{"formula": "BaPdSi2", "sg": "R-3m", "xc": "PET-OMAD-S (machine-learned potential)", "E_form [eV atom⁻¹]": -0.66}
{"formula": "Ta4W2Ti3", "sg": "P-3m1", "xc": "MS0", "DOS within ~0.2 eV of EF [states/eV per atom]": 1.404}
{"formula": "Sn", "sg": "Cmce", "measured": "Sn (I41/amd): volume 27.06 Å³/atom (298 K, diffraction)", "xc": "LDA", "cell volume per atom [A^3/atom]": 26.3}
{"formula": "PdCu2Sn2", "sg": "P-6m2", "xc": "PBEsol", "bulk modulus [GPa]": 111}
{"formula": "SrCaAuSb", "sg": "F-43m", "xc": "BEEF-vdW", "remark": "doubtful", "electron band mass [m0]": 0.30}
{"formula": "AlBAs2", "sg": "P-4m2", "case": "(001) in-plane biaxial strain of -1.5%", "xc": "RS-DDH", "calculated band-gap energy [eV]": 1.04}
{"formula": "XeCl2", "sg": "I4/mmm", "xc": "GLLB-SC", "remark": "doubtful", "electron band mass [m0]": 1.54}
{"formula": "KBaBi", "sg": "F-43m", "xc": "AFQMC", "cohesive energy per atom [eV atom⁻¹]": 2.641}
{"formula": "rutile SnO2", "sg": "P42/mnm", "case": "-3.6% biaxial strain in the (100) plane", "measured": "unstrained SnO2 (rutile, P42/mnm): highest zone-centre phonon 782 cm⁻¹ (single crystal, B2g, Raman active)", "xc": "PBEsol", "remark": "without LO-TO splitting", "highest Γ-point phonon frequency [1/cm]": 749}
{"formula": "ordered Sn0.125Si0.875", "sg": "R3", "xc": "sX-LDA", "calculated band-gap energy [eV]": 0.00}
{"formula": "BaCdW2O8", "sg": "I-4m2", "xc": "HSE06", "remark": "without LO-TO splitting", "highest Γ-point phonon frequency [1/cm]": 1015}
{"formula": "ZrSi2", "sg": "Cmcm", "measured": "band gap 0 eV (metallic, no gap)", "xc": "HSE06", "calculated band-gap energy [eV]": 0.00}